First-principles data

hybrid DFT (HSE06) run on tetragonal InAu2Hf (space group P4/mmm) finished: average volume per atom = 19.7 Å³ per atom [experiment: InAu2Hf (Fm-3m): volume = 17.28 Å³/atom (diffraction)]
DFT (r2SCAN) run on hexagonal Cu6AgSi (space group P-6m2) finished: heat of formation = 0.02 eV atom⁻¹
rVV10 run on TaGaSeCl4 (space group C2), -1% uniaxial strain along [100] finished: strain energy Es = 0.178 meV/atom, uniaxial stress (tension positive) = -0.210 GPa
PET-OMat-S (machine-learned potential) run on tetragonal CrK2H5 (space group P4/mmm) (remark: not the ground state) finished: average volume per atom = 16.3 Å³ per atom